Simulation summary

[r²SCAN] tetragonal gold germanide Au4Ge (space group I4/m, #87): density of states within about 0.2 eV of the Fermi level = 0.327 states/eV per atom
[HSE] MgZn3Se3Te (space group Imm2): computed band gap = 1.90 eV
[rev-vdW-DF2] rhombohedral platinum tungsten telluride PtWTe4 (space group R-3m, #166): formation energy = -0.03 eV per atom
[HSE] trigonal Mg3Cd3S4Se2 (space group P3m1, #156), -3% (0001) biaxial strain: volume = 24.4 Å³ per atom
[DFT-LDA] cubic titanium bismuth oxide TiBiO3 (space group Pm-3m, #221): density of states within about 0.2 eV of the Fermi level = 0.482 states/eV per atom
[DFT-LDA] AsCl5 (space group C2/m), at 1.5 GPa: mean electron effective mass = 0.50 electron masses
[r²SCAN] monoclinic Cu2CaSiS3Se (space group Cm, #8): density = 3.776 g/cm³, mean distance to the nearest neighbour = 2.263 Å, lattice constant a = 8.136 Å, lattice constant b = 8.599 Å, lattice constant c = 6.097 Å, β of the conventional cell = 130.2 °
[r2SCAN+rVV10] Sb4SSeTe4 (space group Cm): hole mass (harmonic mean over directions) = 0.281 m_e
[GGA-PBEsol] cubic potassium tantalum nitride KTaN2 (space group Fd-3m, #227): volume = 21.6 Å³ per atom
[GGA-PBEsol] tetragonal PdPt4Ni3 intermetallic (space group I4/mmm, #139), +1.5% (110) biaxial strain: net magnetic moment = 0.46 μB per atom
[r²SCAN] ordered SnSe0.5Te0.5, 2D sheet: electron affinity = 3.28 eV
[HSE12s] tetragonal TaPd2In intermetallic (space group P4/mmm, #123) (remark: doubtful: the cell is unstable against strain in DFT): bulk modulus = 151 GPa
[DD-RSH-CAM] RbMg4As3 (space group P4/mmm), on the lattice of RbMg4Sb3: computed band gap = 1.71 eV
[HSE06+BSE] C7H8S (space group P21), +3.6% biaxial strain in the (010) plane, other dimensions held: binding energy of the lowest direct exciton = 1.487 eV, refractive index at 589 nm with excitons = 1.827
[HISS] tetragonal SrCa4Mg intermetallic (space group P4/mmm, #123): density of states within about 0.2 eV of the Fermi level = 0.782 states/eV per atom
[PBEsol+SOC] FeCoSn4 (space group I422): net magnetic moment = 0.13 μB per atom
[GGA-PBEsol] rhombohedral ordered Ge0.5Sn0.5Hf3C3 (space group R3m, #160): volume = 16.7 Å³ per atom
[r²SCAN] trigonal RaP2O6 (space group P-31m, #162), using the RaAs2O6 cell parameters: computed smallest direct gap = 4.231 eV
[rev-vdW-DF2] HfZrSn2S4Se4 (space group C2/m), on the lattice of HfZrTi2S4Se4: density of states within about 0.4 eV of the Fermi level = 0.110 states/eV per atom
[r²SCAN] cubic manganese cobalt germanide Mn2CoGe (space group F-43m, #216): lattice constant a = 5.954 Å, density = 7.597 g/cm³, mean distance to the nearest neighbour = 2.578 Å [measured: a = 5.8 Å (polycrystal, powder XRD)]
[r²SCAN] tetragonal Mo2B (space group I4/mcm): volume = 12.2 Å³ per atom [measured: volume 12.15 Å³/atom (diffraction)]
[MACE-MPA-0 (machine-learned potential)] Fe4CoGe2 (space group R-3m) (remark: without LO-TO splitting): highest zone-center phonon frequency = 240 cm⁻¹
[GFN1-xTB (tight binding)] trigonal B6NP4As (space group P3m1, #156): shear modulus (Hill average) = 121.5 GPa, Young's modulus (Hill average) = 297.2 GPa, elastic constant C11 = 337.6 GPa, elastic constant C12 = 119.1 GPa, elastic constant C13 = 59.27 GPa, elastic constant C33 = 458.2 GPa
[TPSS] tetragonal TiIr, uniaxial strain ε = -0.8% along [001]: volume = 14.8 Å³ per atom [measured: unstrained TiIr (P4/mmm): volume 14.74 Å³/atom (diffraction)]
[SCAN+rVV10] monoclinic barium strontium calcium oxide BaSrCa4O6 (space group C2/m, #12): computed band gap = 3.32 eV
[r²SCAN] hexagonal PbZnOTe (space group P63mc, #186): hole mass (harmonic mean over directions) = 0.344 m_e
[GGA-PBEsol] tetragonal sodium cobalt tin selenide Na2CoSnSe4 (space group I-4, #82) (remark: doubtful): mean electron effective mass = 1.21 electron masses
[rMS-RPBEl] hexagonal Y3Co2Zn4 intermetallic (space group P-6, #174): density of states within about 0.2 eV of the Fermi level = 0.778 states/eV per atom
[r²SCAN] hexagonal chromium titanium aluminum carbide (space group P63/mmc, #194), uniaxial strain ε = +1% along [0001]: computed band gap = 0.00 eV
[SevenNet-0 (machine-learned potential)] bismuth oxyfluoride, 2D sheet: mean in-plane Young's modulus of the sheet = 84.07 N/m
[HSE06+BSE] Xe (space group P63/mmc), at 8 GPa: refractive index at 589 nm with excitons = 2.005 [measured: Xe (solid, Fm-3m) at ambient pressure: refractive index 1.49 (at 488 nm, 60 K)]
[r²SCAN] rhombohedral ordered Sc0.2In0.4Al0.4N (space group R3m, #160), R3m ordering, 30% unlike pairs: volume = 13.3 Å³ per atom